Simulation summary

PBE predicts that the tetragonal cesium superoxide (0 0 1) surface (space group I4/mmm, No. 139) (10.7 Å film) has a surface energy of 0.12 J/m².
PET-MAD-S 1.6+D3(BJ) (machine-learned potential) predicts that the Ga₂PAs (1 1 0) surface (space group Pmc2₁, No. 26) (6.9 Å film) has a surface energy of 0.80 J/m².
PBEsol gives the (100) surface of Mg5Se2Te3 (space group C2/m) (18.3 Å film) (remark: doubtful: it includes the strain energy of another functional's geometry) a surface energy of 0.50 J/m².
PBE gives the Zn₅Se₂Te₃ (112̄0) surface (space group R3m, No. 160) (4.3 Å film) a surface energy of 0.18 J/m².
LDA predicts that the PdLi₂H₄ (1 0 1) surface (space group I4/mmm, No. 139) (11.0 Å film) has a surface energy of 0.33 J/m².
PBEsol gives the (100) surface of Ti2Mo2CN3 (space group Imm2) (7.2 Å film) a surface energy of 2.87 J/m².
PBEsol gives the InZnScO₄ (112̄0) surface (space group R3m, No. 160) (3.4 Å film) (remark: doubtful: it includes the strain energy of another functional's geometry) a surface energy of 1.04 J/m².
PBEsol gives the yellow-phase cesium lead triiodide (0 1 0) surface (7.1 Å film) a surface energy of 0.18 J/m².
PBEsol gives the (110) surface of Co (space group Fm-3m) (13.7 Å film) (remark: doubtful: it includes the strain energy of another functional's geometry) a surface energy of 2.87 J/m². As measured, Co (Fm-3m) has a mean surface energy of 2.282 J/m² (high temperature, near melting point).
WC gives the rock-salt lead(II) sulfide (0 0 1) surface (17.7 Å film) (remark: doubtful: it includes the strain energy of another functional's geometry) a surface energy of 0.33 J/m².
MACE-MPA-0 (machine-learned potential) gives the (0001) surface of MoSn2 (space group P6222) (9.8 Å film) a surface energy of 0.76 J/m².
r2SCAN+rVV10 predicts that the Cu₃Pt (0 1 0) surface (space group C2/m, No. 12) (4.1 Å film) (remark: doubtful: it includes the strain energy of another functional's geometry) has a surface energy of 2.19 J/m².
LDA predicts that the (11-20) surface of MgAl2Si2 (space group P-3m1) (6.1 Å film) (remark: doubtful: it includes the strain energy of another functional's geometry) has a surface energy of 1.08 J/m².
LDA predicts that the FeSi-type BeAu (0 0 1) surface (7.0 Å film) (remark: doubtful: it includes the strain energy of another functional's geometry) has a surface energy of 1.50 J/m².
RPBE predicts that the sodium (0001) surface (space group P6₃/mmc, No. 194) (9.3 Å film) (remark: doubtful: it includes the strain energy of another functional's geometry) has a surface energy of 0.20 J/m². In the lab, Na (Im-3m) shows a mean surface energy of 0.234 J/m² (estimated from the liquid's surface energy at the melting point).
SevenNet-l3i5+D3(BJ) (machine-learned potential) gives the potassium metaantimonate (101̄1) surface (space group R3̄, No. 148) (4.5 Å film) a surface energy of 0.72 J/m².
PBE gives the (100) surface of NbAs (space group I41md) (6.9 Å film) (remark: doubtful: it includes the strain energy of another functional's geometry) a surface energy of 2.16 J/m².
RPBE gives the B1 yttrium mononitride (0 0 1) surface (7.3 Å film) (remark: doubtful: it includes the strain energy of another functional's geometry) a surface energy of 0.82 J/m².
r2SCAN gives the Al₃ScN₄ (112̄0) surface (space group P3m1, No. 156) (4.8 Å film) a surface energy of 2.05 J/m².
LDA predicts that the AuLa (0 1 0) surface (space group Cmcm, No. 63) (22.7 Å film) (remark: doubtful: it includes the strain energy of another functional's geometry) has a surface energy of 0.89 J/m².
PW91 predicts that the Cd₂CaAs₂ (112̄0) surface (space group P3̄m1, No. 164) (4.5 Å film) (remark: doubtful: it includes the strain energy of another functional's geometry) has a surface energy of 0.55 J/m².
PBE gives the (001) surface of MnP-type ZrTe (space group Pnma) (7.0 Å film) a surface energy of 0.74 J/m².
PBE gives the (010) surface of Li3Zn2SbO6 (space group C2/m) (13.7 Å film) a surface energy of 0.88 J/m².
PBEsol predicts that the FeCo (0 1 0) surface (space group P2₁/m, No. 11) (12.0 Å film) (remark: doubtful: it includes the strain energy of another functional's geometry) has a surface energy of 2.92 J/m².